Formula, Symmetry, Case, experiment, Method, Volume per atom [A^3/atom]
SnGeSi4C4, "Cm, no. 8", -, -, DFT-r2SCAN, 13
Co7Ni3, "C2/m, no. 12", -, -, EAM (force field), 11
LiH2I, "P21/m, no. 11", -0.75% biaxial strain in the (001) plane, -, rev-vdW-DF2, 20
Au3Pt2, "R-3m, no. 166", -, -, DFT-PBEsol, 16
C10H4Bi2S2, "P21/c, no. 14", +2% biaxial strain in the (001) plane, -, r²SCAN+D3(BJ), 15
Pt3AgGa2, P4/mmm, -, -, DFT-PBEsol, 15
CuAu3, "Pm-3m, no. 221", +1% biaxial strain in the (110) plane, unstrained CuAu3 (Pm-3m): volume 17.07 Å³/atom (diffraction), EAM (force field), 15
Ge2STe, "R3m, no. 160", -1.5% biaxial strain in the (0001) plane, -, optB86b-vdW, 23
La4CoAg2, C2/m, at 6 GPa, -, DFT-HSE06, 25
GaFe3N, "Cmcm, no. 63", +0.5% biaxial strain in the (001) plane, -, PET-OMat-S (machine-learned potential), 11
Pb4ZnS5, R-3m, -, -, DFT-r2SCAN, 24
Co3Ru4Mo, "Cmm2, no. 35", at 1.5 GPa, -, CHGNet 0.3.0 (machine-learned potential), 13